crystal & space group & case & functional & remark & mean atomic volume [A^3/atom] & experiment \\
\hline
AuAgIn$_3$Sn & Pmm2, #25 & pressure: 4.5 GPa & r2SCAN meta-GGA & - & 22.8 & - \\
Sr$_3$CdIn$_2$ & P4/mmm, #123 & - & HSE06 hybrid DFT & - & 33.8 & - \\
Zn3RuCdCa & R3m & - & DFT (PBEsol) & - & 16.8 & - \\
B-V2O5 & C2/c & +3% biaxial strain in the (010) plane & DFT (PBEsol) & - & 10.5 & unstrained V2O5 (Pmmn): volume = 12.80 Å³/atom (292 K, diffraction) \\
WRu & P4/nmm & - & DFT-LDA & - & 14.4 & - \\
AgTaCl6 & R-3 & - & rev-vdW-DF2 & - & 24.2 & - \\
CdAlSbTe & Cm, #8 & - & HSE06 hybrid DFT & - & 32.0 & - \\
TaVWRu & P4mm, #99 & ε_[110] = -4.5%, uniaxial & r2SCAN meta-GGA & - & 14.9 & - \\
rock-salt indium(III) nitride & - & ε_[110] = +3%, uniaxial & GFN1-xTB (tight binding) & - & 14.5 & unstrained InN (P63mc): volume = 15.39 Å³/atom (diffraction) \\
Cs$_4$Au$_2$BiSb & Amm2, #38 & - & DFT-LDA & - & 37.8 & - \\
ZrIn$_3$ & I4/mmm, #139 & biaxially strained by -1.2% in the (001) plane & r2SCAN+D3(BJ)-ATM & - & 21.7 & - \\
Cs$_2$LiSbBr$_6$ & Fm-3m, #225 & - & WC & - & 33.6 & - \\
TiVN2 & C2/m & - & DFT (PBEsol) & - & 8.8 & - \\
Ti$_4$CuZn & P4/mmm, #123 & - & HSE06 hybrid DFT & - & 15.7 & - \\
MgTe & F-43m & +2.4% uniaxial strain along [110] & vdW-DF & - & 35.9 & unstrained MgTe (P63mc): volume = 32.42 Å³/atom (diffraction) \\
BaCdIn$_3$ & I-4m2, #119 & ε_[100] = +2%, uniaxial & DFT (PBEsol) & - & 28.6 & - \\
MgNiO$_2$ & I4$_1$/amd, #141 & biaxially strained by +1% in the (001) plane & r2SCAN meta-GGA & not the ground state & 9.3 & - \\
ordered W$_{0.5}$Mo$_{2.5}$Pt & P-4m2, #115 & - & r2SCAN meta-GGA & - & 15.5 & - \\
Hg$_2$Zn$_3$S$_2$Te$_3$ & R3m, #160 & biaxially strained by +0.5% in the (10-10) plane & r2SCAN meta-GGA & - & 27.5 & - \\
Ti$_2$WAl$_3$ & Cmmm, #65 & - & PET-MAD-S 1.6 (machine-learned potential) & - & 15.7 & - \\
BaRh$_2$GeP & I4mm, #107 & - & r2SCAN+rVV10 & - & 20.6 & - \\
LaPdP & P-6m2, #187 & - & rev-vdW-DF2 & - & 20.9 & - \\
BiAlS$_3$ & P2$_1$/m, #11 & - & MACE-MPA-0 (machine-learned potential) & - & 23.6 & - \\
ZrPd2In & Fm-3m & - & TM & - & 17.6 & - \\
MnGaGe & P4/nmm, #129 & - & r2SCAN+rVV10 & - & 15.5 & - \\
ZrTiHfN3 & Imm2 & - & MACE-MPA-0 (machine-learned potential) & - & 11.3 & - \\
MgAg$_2$GeSe$_4$ & I-4, #82 & ε_[100] = +0.8%, uniaxial & B1WC & - & 25.1 & - \\
HfV2Rh9 & P-3m1 & -0.8% biaxial strain in the (0001) plane & r2SCAN meta-GGA & - & 13.8 & - \\
Sn$_7$Ge$_3$Si$_2$ & P3m1, #156 & - & DFT (PBEsol) & - & 29.1 & - \\
Cd$_4$Hg$_2$S$_3$TeSe$_2$ & Cm, #8 & biaxially strained by -3.6% in the (001) plane & Stillinger-Weber (force field) & - & 26.0 & - \\
Au$_2$ZnGeTe$_4$ & I-4, #82 & - & BLYP & - & 33.5 & - \\
Hf2ZrS3Se3 & P3m1 & - & r2SCAN+D3(BJ) & - & 23.9 & - \\